DFT results

Calculations on Co$_2$ZnGe$_2$ in No. 164 with HSE06 hybrid DFT yield an electronic density of states near the Fermi level (within about 0.2 eV) of 0.395 states/eV per atom.
Calculations on Ag$_2$GaSn in No. 123 with r2SCAN meta-GGA yield an electronic density of states near the Fermi level (within about 0.2 eV) of 0.304 states/eV per atom, a ⟨v$_F$⟩ of 12.38 10⁵ m/s, an orientationally averaged unscreened plasma frequency of 8.917 eV, an unscreened plasma energy in the basal plane of 9.219 eV, a Drude plasma energy ħω_p along the c axis of 8.281 eV and a direction-averaged ρλ of 8.698 10⁻¹⁶ Ω m².
Calculations on CuSiS3 in C2/m with rVV10 yield an electronic density of states near the Fermi level (within about 0.2 eV) of 0.502 states/eV per atom, a spin polarisation near the Fermi level of -32.74 %, a Hill-averaged shear modulus G$_H$ of 16.45 GPa, an E$_{Hill}$ of 41.49 GPa, a maximum atom-resolved spin moment of 0.189 Bohr magnetons and a Poisson's ratio ν$_H$ in the Hill approximation of 0.261.
Calculations on NbCoGa$_2$ in No. 123 (uniaxially strained by -2% along [100]) with SCAN+rVV10 yield an electronic density of states near the Fermi level (within about 0.2 eV) of 0.387 states/eV per atom, a ⟨v$_F$⟩ of 4.985 10⁵ m/s, a spin polarisation near the Fermi level of -3.13 % and a maximum atom-resolved spin moment of 0.843 Bohr magnetons.
Calculations on BaLuPd2P2 in P-3m1 with DFT (PBEsol) yield an electronic density of states near the Fermi level (within about 0.2 eV) of 0.261 states/eV per atom, a Hill-averaged shear modulus G$_H$ of 39.81 GPa, an E$_{Hill}$ of 105.2 GPa, an elastic stiffness c11 of 180.1 GPa, an elastic stiffness c12 of 107.2 GPa and an elastic stiffness c13 of 52.98 GPa.
Calculations on NbSnSeTe$_3$ in No. 156 with r2SCAN-L yield an electronic density of states near the Fermi level (within about 0.2 eV) of 0.837 states/eV per atom.
Calculations on Ta$_2$WCO$_2$ in No. 38 with DFT (PBEsol) yield an electronic density of states near the Fermi level (within about 0.2 eV) of 0.527 states/eV per atom, an orientationally averaged unscreened plasma frequency of 3.989 eV and a direction-averaged ρλ of 11.55 10⁻¹⁶ Ω m².
Calculations on ScIn$_2$Al in No. 119 with r2SCAN meta-GGA yield an electronic density of states near the Fermi level (within about 0.2 eV) of 0.526 states/eV per atom and a ⟨v$_F$⟩ of 6.963 10⁵ m/s.
Calculations on ZnPt$_2$In in No. 25 ((010) biaxial strain, ε = +1%) with HSE12 yield an electronic density of states near the Fermi level (within about 0.2 eV) of 0.214 states/eV per atom, a ⟨v$_F$⟩ of 13.26 10⁵ m/s, a ΔE vs. the undeformed cell of 2.675 meV/atom and an average in-plane normal stress (+ tensile, − compressive) of 2.668 GPa.
With HSE06 hybrid DFT, we obtain for Ru$_2$CuAl in No. 47 an electronic density of states near the Fermi level (within about 0.2 eV) of 0.808 states/eV per atom and a ⟨v$_F$⟩ of 4.874 10⁵ m/s.
Calculations on FeGa$_2$Si in No. 194 ((0001) biaxial strain, ε = -3.6%) with HSE06 hybrid DFT yield an electronic density of states near the Fermi level (within about 0.2 eV) of 0.277 states/eV per atom, a ΔE vs. the undeformed cell of 48.38 meV/atom and an average in-plane normal stress (+ tensile, − compressive) of -17.51 GPa.
Calculations on Au$_3$AsTe$_4$ in No. 121 ((001) biaxial strain, ε = +1.5%) with DFT (PBEsol) yield an electronic density of states near the Fermi level (within about 0.2 eV) of 0.448 states/eV per atom, a ΔE vs. the undeformed cell of 1.459 meV/atom and an average in-plane normal stress (+ tensile, − compressive) of 0.523 GPa.
Calculations on Hf$_3$Sn in No. 221 (keeping the Ti$_3$Sn lattice) with HSE06 hybrid DFT yield an electronic density of states near the Fermi level (within about 0.2 eV) of 0.724 states/eV per atom and a ⟨v$_F$⟩ of 3.619 10⁵ m/s.
With DFT (PBEsol), we obtain for Zr$_2$AuAg in No. 139 (keeping the Zr$_2$AuZn lattice) an electronic density of states near the Fermi level (within about 0.2 eV) of 0.977 states/eV per atom, a ⟨v$_F$⟩ of 5.236 10⁵ m/s, a Drude plasma energy ħω_p along the c axis of 6.179 eV, a direction-averaged ρλ of 6.309 10⁻¹⁶ Ω m², a ρλ perpendicular to the c-axis of 5.678 10⁻¹⁶ Ω m² and a ρλ along the c-axis of 8.112 10⁻¹⁶ Ω m².
With PBEsol+SOC, we obtain for B$_5$N$_3$As$_2$ in No. 44 an electronic density of states near the Fermi level (within about 0.2 eV) of 0.042 states/eV per atom.
With r2SCAN meta-GGA, we obtain for Ag2HfP2 in P-3m1 an electronic density of states near the Fermi level (within about 0.2 eV) of 0.053 states/eV per atom.
With r2SCAN meta-GGA, we obtain for LaPd$_2$Al in No. 59 (keeping the SrPd$_2$Al lattice) (remark: doubtful) an electronic density of states near the Fermi level (within about 0.2 eV) of 0.569 states/eV per atom.
Calculations on Pd$_4$AgGaP in No. 123 with DFT (PBEsol) yield an electronic density of states near the Fermi level (within about 0.2 eV) of 0.389 states/eV per atom, a Hill-averaged shear modulus G$_H$ of 55.33 GPa, an E$_{Hill}$ of 150.1 GPa, an elastic stiffness c11 of 234.4 GPa, an elastic stiffness c12 of 166.3 GPa and an elastic stiffness c13 of 128.1 GPa.
Calculations on Co2B in I4/mcm with DFT-LDA yield an electronic density of states near the Fermi level (within about 0.2 eV) of 1.084 states/eV per atom, a spin polarisation near the Fermi level of -49.92 % and a maximum atom-resolved spin moment of 0.880 Bohr magnetons. In experiments on it, the ordered moment is 0.76 μB (tetragonal I4/mcm, for Co, magnetization).
Calculations on Ba$_2$SrRuS$_6$ in No. 87 with r2SCAN meta-GGA yield an electronic density of states near the Fermi level (within about 0.2 eV) of 0.359 states/eV per atom and a maximum atom-resolved spin moment of 0.000 Bohr magnetons.
Calculations on Lu2SnSe in R-3m (on the lattice of La2SnSe) with DFT-LDA yield an electronic density of states near the Fermi level (within about 0.2 eV) of 0.230 states/eV per atom and a ⟨v$_F$⟩ of 4.565 10⁵ m/s.
With DFT-LDA, we obtain for NiCuAl$_2$ in No. 187 an electronic density of states near the Fermi level (within about 0.2 eV) of 0.355 states/eV per atom and a ⟨v$_F$⟩ of 6.171 10⁵ m/s.
Calculations on LaSc$_4$ in No. 139 with AM05 yield an electronic density of states near the Fermi level (within about 0.2 eV) of 1.872 states/eV per atom.
Calculations on Pt$_4$AgTiCu$_4$ in No. 47 with r2SCAN+SOC yield an electronic density of states near the Fermi level (within about 0.2 eV) of 0.499 states/eV per atom.
With HISS, we obtain for TaCoGe in P4/nmm (+1.5% uniaxial strain along [001], other dimensions held) an electronic density of states near the Fermi level (within about 0.2 eV) of 0.269 states/eV per atom, a ΔE vs. the undeformed cell of 4.353 meV/atom and a σ (uniaxial, tension positive) of 6.553 GPa.
Calculations on VSnPtSe6 in Cm with DFT (PBEsol) yield an electronic density of states near the Fermi level (within about 0.2 eV) of 0.499 states/eV per atom, a spin polarisation near the Fermi level of 70.72 % and a maximum atom-resolved spin moment of 1.317 Bohr magnetons.
With DFT-LDA, we obtain for Y2LuCrO in P4/mmm (at 15 GPa) an electronic density of states near the Fermi level (within about 0.2 eV) of 0.890 states/eV per atom, a spin polarisation near the Fermi level of -1.94 % and a maximum atom-resolved spin moment of 2.889 Bohr magnetons.
With LDA (VWN), we obtain for CaScS2 in P63/mmc an electronic density of states near the Fermi level (within about 0.2 eV) of 0.440 states/eV per atom.
With HISS, we obtain for Zr$_2$TaNbGe$_2$ in No. 71 (under biaxial strain of +3% in the (001) plane, other dimensions fixed) an electronic density of states near the Fermi level (within about 0.2 eV) of 0.351 states/eV per atom, a ΔE vs. the undeformed cell of 38.38 meV/atom and an average in-plane normal stress (+ tensile, − compressive) of 10.32 GPa.
Calculations on Ti$_3$Ir$_2$NiAl$_3$ in No. 189 with DFT (PBEsol) yield an electronic density of states near the Fermi level (within about 0.2 eV) of 0.389 states/eV per atom.
Calculations on Ge$_4$Si$_3$C in No. 6 ((100) biaxial strain, ε = -3.6%) with HSE12 yield an electronic density of states near the Fermi level (within about 0.2 eV) of 0.065 states/eV per atom, a ΔE vs. the undeformed cell of 36.22 meV/atom and an average in-plane normal stress (+ tensile, − compressive) of -9.148 GPa.
Calculations on In$_4$Se$_3$S$_2$ in No. 12 with DFT (PBEsol) yield an electronic density of states near the Fermi level (within about 0.2 eV) of 0.248 states/eV per atom, a Hill-averaged shear modulus G$_H$ of 24.99 GPa, an E$_{Hill}$ of 63.69 GPa, a Poisson's ratio ν$_H$ in the Hill approximation of 0.274, a polycrystalline longitudinal sound velocity of 3.724 km/s and a polycrystalline transverse sound velocity of 2.078 km/s.